Simulation summary

* CrB-type HfAl in Cmcm: PBE computed band gap 0.00 eV
* BaSrZr2O6 in Pmm2, ε_[001] = +2.4%, uniaxial: LAK mean electron mass 0.64 electron masses
* ordered Sn0.25Ge0.75 in P-3m1, biaxial ε∥ = +1.6%, (0001) plane: r2SCAN lowest optical phonon at the zone centre (negative if imaginary) 40.61 cm⁻¹
* AgBiSeTe in R3m, biaxial ε∥ = -2.4%, (11-20) plane: revPBE+D3(BJ) volume 30.3 Å³ per atom
* BaMg2As2 in P-3m1, constrained to the BaMg2P2 lattice: HSE06 computed smallest direct gap 2.359 eV
* CoWP in Pnma, +0.5% biaxial strain in the (001) plane: PBE longest distance from P to its first shell of neighbours 2.627 Å, strain normal to the (001) plane -0.408 %
* ordered Ga0.75Al0.25N in R-3m: B3LYP+D3(BJ)-ATM computed band gap 2.90 eV [experiment: Ga0.75Al0.25N (alloy, P63mc): band gap 3.95 eV (film, 106 nm, 300 K, spectroscopic ellipsometry)]
* TaSb2VO10 in Amm2: PBEsol hole mass (harmonic mean over directions) 2.027 m_e
* ordered HgSe0.5Te0.5 in R3m: r2SCAN shear modulus (Hill average) 13.15 GPa, Young's modulus (Hill average) 35.89 GPa, elastic constant C11 66.30 GPa, elastic constant C12 34.72 GPa, elastic constant C13 30.84 GPa, elastic constant C33 72.14 GPa
* beta-PbO2 in P42/mnm: PBEsol volume 14.2 Å³ per atom [experiment: volume 13.88 Å³/atom (diffraction)]
* CsMnCl3 in R-3m, ε_[1-100] = -1.5%, uniaxial: PBEsol (remark: not the ground state) mean transverse strain 0.377 %
* In2NP in P-6m2: PET-OMAD-S (machine-learned potential) (remark: doubtful: it includes the strain energy of another functional's geometry) energy of formation 0.73 eV per atom